B2NP (space group Cm) / GFN1-xTB (tight binding) / bulk modulus K: 188 GPa
ordered Al0.5In0.5 (space group No. 123) / DFT (PBE) / electronic density of states near the Fermi level (within about 0.4 eV): 0.439 states/eV per atom
Al3PAs2 (space group No. 156) / vdW-DF-C09 / ΔEf: -0.5 eV per atom
antifluorite Li2Se, under uniaxial strain of -0.8% in the [001] direction / PET-OMAD-S (machine-learned potential) / volume per atom: 17 A^3/atom; vs lab value: unstrained Li2Se (Fm-3m): volume = 18.05 Å³/atom (diffraction)
ScInAlN3 (space group No. 156) / DFT (PBE) / calculated direct gap Eg,dir: 2.275 eV
CsI (space group Fm-3m) / hybrid DFT (HSE06) / calculated direct gap Eg,dir: 5.103 eV; vs lab value: CsI (Pm-3m): band gap = 6.2 eV
ordered Sc0.75Al0.25N (space group No. 139), biaxial ε∥ = +1%, (001) plane / DFT (PBE) / electron effective mass: 0.24 m_0
SiC (space group No. 187) / DFT (PBE) / volume per atom: 11 A^3/atom; vs lab value: SiC (R3m): volume = 10.35 Å³/atom (diffraction)